- TlScF6 (#148), +2.4% [0001] uniaxial strain: WC energy relative to the unstrained cell 1.295 meV/atom, uniaxial stress, positive in tension 0.807 GPa
- Al3InP4 (#8): DFT (LDA) computed band gap 1.58 eV
- dinickel phosphide (Ni2P) (#140), external pressure of 8 GPa: DFT (LDA) volume 10.5 Å³/atom; vs measured: Ni2P (P-62m) at ambient pressure: volume 11.17 Å³/atom (diffraction)
- RbBa2TaO5 (#71), +0.8% isotropic strain within the (010) plane: hybrid DFT (HSE06) computed smallest direct gap 4.750 eV
- Ba3Lu2S6 (#139): r²SCAN+D3(BJ) lowest optical phonon at the zone centre (negative if imaginary) 34.50 cm⁻¹, mean electronic relative permittivity 4.894, long-wavelength refractive index (mean over directions) 2.212
- foordite (tin niobate), -3.6% [100] uniaxial strain: DFT (r2SCAN) static permittivity 70.1
- CdZn2S2Se (#36): hybrid DFT (HSE06) computed band gap 2.62 eV
- TaSi (#62): r²SCAN+rVV10 computed band gap 0.00 eV
- MgCN2 (R-3m), +1.5% shear strain between [11-20] and [1-100]: DFT (r2SCAN) energy relative to the unstrained cell 0.419 meV/atom, shear stress 0.824 GPa
- MgHg2Zn3S6 (#156), external pressure of 1 GPa: PET-MAD-S 1.6 (machine-learned potential) volume 21.8 Å³/atom
- CuInSSe (#24): DFT (r2SCAN) lattice constant a 5.653 Å, lattice constant b 5.662 Å, lattice constant c 11.41 Å, density 5.263 g/cm³, mean distance to the nearest neighbour 2.386 Å
- Co2NiFe3 (#12): DFT-PBEsol (remark: doubtful: the cell and its end members may not have kept one structure) energy of mixing from NiFe and CoFe in the P4/mmm structure 53.65 meV/atom